Computed values

nickel (Ni) (space group Fm3̄m)
functional: DFT-LDA
cell volume per atom: 10.0 Å^3/atom
lab value: volume 10.94 Å³/atom (293 K, diffraction)

Mg7S4Se3 (space group R3m)
functional: PET-MAD-S 1.6+D3(BJ) (machine-learned potential)
bulk modulus B: 54 GPa

CuCoTi (space group Imma)
functional: r2SCAN+rVV10
remark: doubtful: it includes the strain energy of another functional's geometry
formation energy per atom: -0.06 eV atom⁻¹

Dy4GdGa3 (space group I4/mcm)
functional: PBE+U
cell volume per atom: 25.9 Å^3/atom

In4GaSb5 (space group Cm), +2.4% biaxial strain in the (001) plane
functional: SevenNet-l3i5 (machine-learned potential)
cell volume per atom: 36.0 Å^3/atom

Cu₂Ca₃O₄Cl₂ (space group I4/mmm), uniaxial [001] strain of +2.4%
functional: PET-OMat-S (machine-learned potential)
strain energy Es: 0.765 meV/atom
uniaxial tensile stress (negative in compression): 0.658 GPa

ScGaO₃ (space group R3m), in the unit cell of GaAlO₃
functional: RPBE
directionally averaged hole effective mass (harmonic mean): 1.176 m0

ZrSeTe, 2D form, in the unit cell of MoSeTe
functional: PW91
DOS within ~0.2 eV of EF: 1.049 states/eV per atom